Simulation summary

Calculations on Al2NP (space group R3m, no. 160) (at 8 GPa) with vdW-DF3-opt2 yield a volume per atom of 14.2 Å3/atom.
Calculations on YLu2As3 (space group I4/mmm, no. 139) with DFT (PBEsol) yield a volume per atom of 22.7 Å3/atom.
Calculations on Pt5Ni3 (space group P4/mmm, no. 123) (spins alternating (110) planes) with DFT (PBEsol) yield a volume per atom of 13.3 Å3/atom.
With DFT (r2SCAN), we obtain for Ca4LiSn2 (space group R-3m, no. 166) a volume per atom of 30.7 Å3/atom.
Calculations on C4H10N4O2 (space group P-1, no. 2) (at 1 GPa) with rVV10 yield a volume per atom of 7.8 Å3/atom. Experimentally, C4H10N4O2 (P-1) at ambient pressure has a volume of 8.77 Å³/atom (295 K, diffraction).
With r²SCAN+D3(BJ), we obtain for C16H4Br4N4 (space group P-1, no. 2) a volume per atom of 13.5 Å3/atom.
Calculations on zinc oxide (space group R3m, no. 160) (-3% biaxial strain in the (10-10) plane) with Tersoff (force field) yield a volume per atom of 11.5 Å3/atom. Measurements on unstrained ZnO (P63mc) find a volume of 11.90 Å³/atom (298 K, diffraction).
With DFT (PBEsol), we obtain for InGa4P2As3 (space group Imm2, no. 44) (-1% uniaxial strain along [010]) a volume per atom of 22.4 Å3/atom.
With WC, we obtain for LiOsF6 (space group R-3, no. 148) a volume per atom of 13.0 Å3/atom.
Calculations on Y3CoO (space group P4/mbm, no. 127) with DFT (r2SCAN) yield a volume per atom of 19.6 Å3/atom.
Calculations on Ca5Ag4Al (space group P4/mmm, no. 123) with r²SCAN+SOC yield a volume per atom of 25.1 Å3/atom.
With HSE12s, we obtain for MnNi5 (space group P-62m, no. 189) (-0.75% biaxial strain in the (0001) plane) (remark: doubtful) a volume per atom of 12.8 Å3/atom.
Calculations on IrPd3Ge2Si2 (space group P4mm, no. 99) with DFT (PBEsol) yield a volume per atom of 14.5 Å3/atom.
Calculations on IrAg2CuAl4 (space group P3m1, no. 156) (+0.5% biaxial strain in the (0001) plane) with BEEF-vdW yield a volume per atom of 16.4 Å3/atom.
Calculations on KAlSiO4 (space group I-4, no. 82) (-1% biaxial strain in the (001) plane) with DFT (r2SCAN) yield a volume per atom of 15.2 Å3/atom. In the lab, unstrained KAlSiO4 (P63) shows a volume of 14.32 Å³/atom (diffraction).
With DFT (PBEsol), we obtain for Au2GeSe3 (space group Cc, no. 9) a volume per atom of 23.7 Å3/atom.